Computed values

manganese cobalt germanide Mn$_2$CoGe (space group F$\bar{4}$3m, No. 216), +0.75% axial strain in the [001] direction; PBEsol+SOC (remark: doubtful); net spin moment 0.7 Bohr magnetons per atom [experimental value: unstrained Mn2CoGe (F-43m): saturation moment per atom 0.7475 μB (polycrystal, 5 K, SQUID)]
MgV2I6 (space group C2/m); DFT (r2SCAN); net spin moment 0.7 Bohr magnetons per atom
Ni$_3$Sn intermetallic (space group Pm$\bar{3}$m, No. 221), lattice fixed to that of Ni$_3$Ga; DFT (r2SCAN); net spin moment 0.0 Bohr magnetons per atom
Mg$_3$Mn$_3$Se$_4$Te$_2$ (space group P3m1, No. 156), (0001) biaxial strain, ε = +3%; B1WC (remark: not the ground state); net spin moment 1.2 Bohr magnetons per atom
hcp Co (space group P63/mmc); HSEsol; net spin moment 1.9 Bohr magnetons per atom [experimental value: saturation moment per atom 1.72 μB (bulk)]
LuTi$_2$Mn$_3$ intermetallic (space group P4/mmm, No. 123); PBEsol+U; net spin moment 0.6 Bohr magnetons per atom
CoMn intermetallic (space group Pm$\bar{3}$m, No. 221); MS-B86bl; net spin moment 2.0 Bohr magnetons per atom
chi-WCo$_3$, (10$\bar{1}$0) biaxial strain, ε = -3%; PBEsol+SOC; net spin moment 0.2 Bohr magnetons per atom
CoMoF6 (space group R-3); hybrid DFT (HSE06) (remark: not the ground state); net spin moment 0.6 Bohr magnetons per atom
Zr$_2$CrMn$_2$Fe intermetallic (space group C2/m, No. 12); EV93 (remark: doubtful); net spin moment 0.6 Bohr magnetons per atom
Ce$_2$O$_2$Te (space group P$\bar{3}$m1, No. 164); DFT (r2SCAN); net spin moment 0.4 Bohr magnetons per atom
scandium iron oxide ScFeO$_3$ (space group R$\bar{3}$c, No. 167); WC; net spin moment 0.7 Bohr magnetons per atom
NbMnPt$_2$ intermetallic (space group I4/mmm, No. 139); AM05 (remark: not the ground state); net spin moment 0.7 Bohr magnetons per atom
CuSiSO$_2$ (space group Pmc2$_1$, No. 26), external pressure of 2 GPa; r2SCAN+rVV10 (remark: doubtful: the k-mesh, or the interpolation on it, may be too coarse); net spin moment 0.1 Bohr magnetons per atom
FeC$_2$N$_2$S$_2$ (space group C2/m, No. 12); r2SCAN+rVV10+SOC (remark: not the ground state); net spin moment 0.6 Bohr magnetons per atom
SrCr2C2 (space group I4/mmm); r2SCAN+SOC; net spin moment 0.8 Bohr magnetons per atom